Computed values

Compound	Symmetry	System	observed	Method	Remark	Result
(010)-oriented W2MoGe3Si3 surface	No. 8	7.0-Å-thick slab	-	DFT (PBEsol)	-	electron work function 4.3 eV
cubic ZrO2	Fm-3m	neutral Li interstitial, 24-atom cell, Zr-rich	-	DFT (PBE)	-	formation energy 1.8 eV
MoGeO4	No. 65	-	-	DFT (PBE)	not the ground state	net magnetic moment μ 0.2 Bohr magnetons per atom
Co2Al3	C2/m	(100) surface, 7.4 Å film	-	DFT (r2SCAN)	doubtful: the cells may differ in a second way, such as a distortion that only some of them made, so their differences needn't come from the stated change	density of states N(E) averaged over approximately E_F ± 0.2 eV 0.529 states/eV per atom
(100)-oriented InAl6 surface	No. 12	14.2-Å-thick slab	-	PBE+D2	-	electron work function 4.0 eV
(001)-oriented cristobalite-type germanium oxide surface	No. 92	11.0-Å-thick slab	bulk GeO2 (rutile, P42/mnm): band gap 4.68 eV (10 K, optical absorption)	PBE+D3(BJ)	-	calculated lowest direct bandgap 1.865 eV
Hf7TiC4N4	Pmm2	neutral C vacancy (next to 4 Hf and 2 Ti), 32-atom cell, from the pure elements	-	MACE-MPA-0 (machine-learned potential)	-	formation energy 2.0 eV
(110)-oriented ordered Sc0.5In0.5N surface	No. 123	9.1-Å-thick slab	-	DFT (PBEsol)	-	ionization energy 3.9 eV
TaWMo	No. 42	-	-	DFT (PBEsol)	-	density of states N(E) averaged over approximately E_F ± 0.2 eV 0.473 states/eV per atom; ⟨v_F⟩ 7.874 10⁵ m/s
NbMoN2	No. 194	-	-	DFT (PBE)	-	elastic stiffness coefficient c33 755.5 GPa; elastic stiffness coefficient c44 248.4 GPa
TlAg2I3	No. 63	Te dopant on an I site (2-fold site), 1 out of 12	-	PW91	-	calculated largest gap near E_F 1.505 eV; calculated HOMO-LUMO energy gap ΔE_HL 0.265 eV
NbW3	P4/mmm	neutral Nb-on-W antisite (next to 8 W), 32-atom cell, Nb-rich	-	DFT (PBEsol)	-	formation energy -0.1 eV
PbSnSSe	No. 160	-	-	DFT (PBE)	-	calculated lowest direct bandgap 0.157 eV
Au3AsS3	R3c	Zn substituting for As, 1 in 4	-	DFT (PBEsol)	-	substitutional energy 0.4 eV
indium gallium zinc oxide	No. 160	neutral Li interstitial, relative to the pure elements, supercell of 28 atoms	-	PBEsol+D3(BJ)	doubtful: it includes the strain energy of another functional's geometry	formation energy -0.3 eV
(010)-oriented ordered Sc0.75Al0.25N surface	No. 12	7.7-Å-thick slab	-	HSEsol	-	calculated lowest direct bandgap 1.605 eV